formula; space group; case; method; remark; result; measured
trigonal AlBPSb; P3m1, trigonal; -; DFT (LDA); -; mean electron effective mass 0.26 m_e; -
cubic LiAg7; Fm-3m, cubic; -; PBE+SOC; -; density of states within about 0.2 eV of the Fermi level 0.291 states/eV per atom; -
alpha-Zr2N2S; -; -; DFT-HSE06; -; computed smallest direct gap 2.676 eV; -
B2 RuTi; Pm-3m, cubic; -; PET-OMAD-S (machine-learned potential); -; volume 14.1 Å³/atom; volume = 14.47 Å³/atom (diffraction)
Mg3PbS4; Pm-3m; -; DFT (LDA); doubtful: it includes the strain energy of another functional's geometry; energy of mixing from PbS and MgS in the Fm-3m structure 150.7 meV/atom; -
purple plague (AuAl2); Fm-3m, cubic; -; PBE+D3; -; volume 17.8 Å³/atom; volume = 18.00 Å³/atom (diffraction)
rock-salt ScAs; Fm-3m, cubic; under biaxial strain of +2% in the (001) plane; DFT-PBEsol; -; "resistivity from phonons at 300 K (in the basal plane) 17.39 μΩ cm; resistivity from phonons at 300 K (along c) 14.77 μΩ cm; electron-phonon coupling constant λ 0.124; electrons' mean free path at 300 K 25.45 nm"; unstrained ScAs (Fm-3m): resistivity = 219 μΩ cm (powder, 300 K, four-lead)
rutile SnO2; P42/mnm, tetragonal; initial symmetry Pnnm; DFT-PBE; -; computed band gap 0.78 eV; band gap = 3.5 eV (rutile)
rock-salt NbC; -; under biaxial strain of +3% in the (001) plane; DFT-PBEsol; -; "resistivity from phonons at 300 K (in the basal plane) 34.57 μΩ cm; resistivity from phonons at 300 K (along c) 20.56 μΩ cm; electron-phonon coupling constant λ 1.149; electrons' mean free path at 300 K 2.731 nm"; "unstrained NbC (Fm-3m): resistivity = 34 μΩ cm (293 K), resistivity = 19 μΩ cm; unstrained NbC (rocksalt, Fm-3m): electron–phonon coupling constant = 0.848 (single crystal, by McMillan's formula, resistivity and susceptibility with McMillan equation)"
matlockite (PbFCl); P4/nmm, tetragonal; -; DFT-PBE; -; volume 21.1 Å³/atom; volume = 20.32 Å³/atom (diffraction)
cubic Pt; Fm-3m, cubic; -0.8% [110] uniaxial strain; DFT-PBEsol; -; phonon-limited resistivity at 300 K 8.1 μΩ cm; unstrained Pt (Fm-3m): resistivity = 10.6 μΩ cm (bulk)
zinc-blende CdS; F-43m, cubic; under biaxial strain of -2.4% in the (001) plane; DFT-PBE; -; volume 25.7 Å³/atom; unstrained CdS (F-43m): volume = 24.81 Å³/atom (diffraction)
IrAl3; P63/mmc; -; MS2; -; density of states within about 0.2 eV of the Fermi level 0.238 states/eV per atom; -
rock-salt PbSe; Fm-3m, cubic; uniaxial [001] strain of -3%, laterally clamped; DFT (LDA); -; "energy relative to the unstrained cell 12.66 meV/atom; uniaxial stress, positive in tension -5.382 GPa"; -
calcite CaCO3; R-3c; +0.8% biaxial strain in the (0001) plane; PET-OMAD-S (machine-learned potential); -; "mean lattice thermal conductivity at 300 K 3.156 W/(m K); lattice thermal conductivity across the c axis at 300 K 3.082 W/(m K); lattice thermal conductivity along the c axis at 300 K 3.305 W/(m K); mean lattice thermal conductivity at 300 K with a single isotope of each element 3.170 W/(m K)"; unstrained CaCO3 (calcite, R-3c): thermal conductivity = 3.4 W/(m K) (295 K), thermal conductivity = 3.52 W/(m K) (in the basal plane, 300 K), thermal conductivity = 5.4 W/(m K) (along c, 300 K)
GaAlP2; P-4m2; -; PBEsol on HSE06 bands+SOC; -; "electron mobility at 300 K (mean over directions) 232.0 cm²/(V s); electron mobility at 300 K (in the basal plane) 181.2 cm²/(V s); electron mobility at 300 K (along c) 333.6 cm²/(V s); hole mobility at 300 K (mean over directions) 134.4 cm²/(V s); hole mobility at 300 K (in the basal plane) 137.2 cm²/(V s)"; -
trigonal InAl2PAs2; P3m1, trigonal; -1.5% [1-100] uniaxial strain; DFT-PBEsol; -; mean transverse strain 0.407 %; -
Hf3MoN4; P-6m2; -; PET-OMAD-S (machine-learned potential); -; "shear modulus (Hill average) 130.3 GPa; Young's modulus (Hill average) 336.6 GPa; elastic constant C11 447.8 GPa; elastic constant C12 176.3 GPa; elastic constant C13 181.9 GPa; elastic constant C33 446.2 GPa"; -
tetragonal ScGa2AlN4; P-4m2, tetragonal; -; DFT-PBEsol; without LO-TO splitting; highest zone-center phonon frequency 744 cm-1; -
trigonal SrGaGeH; P3m1, trigonal; under biaxial strain of +3% in the (0001) plane; DFT-PBEsol; -; bulk modulus 41 GPa; -
zinc-blende BeSe; -; at 4 GPa; DFT-PBEsol; -; "shear modulus (Hill average) 56.79 GPa; Young's modulus (Hill average) 142.1 GPa; elastic constant C11 148.2 GPa; elastic constant C12 68.78 GPa; elastic constant C44 72.20 GPa"; -
tetragonal ScAlN2; P4/mmm, tetragonal; +3.6% [110] uniaxial strain; DFT-PBE; -; volume 10.4 Å³/atom; -
vacancy-ordered double perovskite Cs2SnCl6; Fm-3m, cubic; +1% biaxial strain in (001), no Poisson relaxation; DFT-r2SCAN; -; "mean distance to the nearest neighbour 2.736 Å; shortest distance from Cs to its first shell of neighbours 3.720 Å; longest distance from Cs to its first shell of neighbours 3.738 Å"; -
trigonal AgCuAl; P3m1, trigonal; -; DFT-PBEsol; -; "density 7.555 g/cm³; mean distance to the nearest neighbour 2.598 Å; lattice constant a 2.807 Å; lattice constant c 6.390 Å; mean distance from the Ag site to its 12 nearest neighbours 2.777 Å"; -
rhombohedral CdCl2; R-3m, rhombohedral; +0.8% [11-20] uniaxial strain; PBE+D4; -; volume 25.4 Å³/atom; unstrained CdCl2 (R-3m): volume = 24.94 Å³/atom (diffraction)
trigonal AlB2N2P; P3m1, trigonal; under biaxial strain of -1% in the (0001) plane; BLYP; -; "energy relative to the unstrained cell 2.789 meV/atom; mean in-plane stress, positive in tension -4.483 GPa"; -
Cd2SSe; P-6m2; -; DFT-PBEsol; -; "shear modulus (Hill average) 12.78 GPa; Young's modulus (Hill average) 36.30 GPa; Poisson's ratio (Hill average) 0.420; longitudinal speed of sound in a polycrystal 3.775 km/s; transverse speed of sound in a polycrystal 1.400 km/s; elastic Debye temperature 170.5 K"; -
tetragonal Mo2RhAl5; P4/mmm, tetragonal; -; DFT-PBEsol; without LO-TO splitting; highest zone-center phonon frequency 369 cm-1; -
tetragonal BaO2; -; +2.4% biaxial strain in (001), no Poisson relaxation; SevenNet-0 (machine-learned potential); without LO-TO splitting; highest zone-center phonon frequency 852 cm-1; unstrained BaO2 (I4/mmm): highest zone-centre phonon = 843 cm⁻¹ (powder, Raman)
Sr2SO; P4/mmm; -; DFT-PBEsol; -; highest zone-centre vibration of the computed cell 287.6 cm⁻¹; -
B2 ScAg; -; -; DFT-r2SCAN; -; "density of states within about 0.2 eV of the Fermi level 0.708 states/eV per atom; mean Fermi velocity 5.266 10⁵ m/s; Drude plasma energy (mean over directions) 5.389 eV; resistivity times mean free path, ρλ (mean over directions) 9.852 10⁻¹⁶ Ω m²"; -
rock-salt BaS; -; under biaxial strain of +0.75% in the (111) plane; PET-OMat-S+D3(BJ) (machine-learned potential); -; "energy relative to the unstrained cell 0.775 meV/atom; mean in-plane stress, positive in tension 0.497 GPa"; -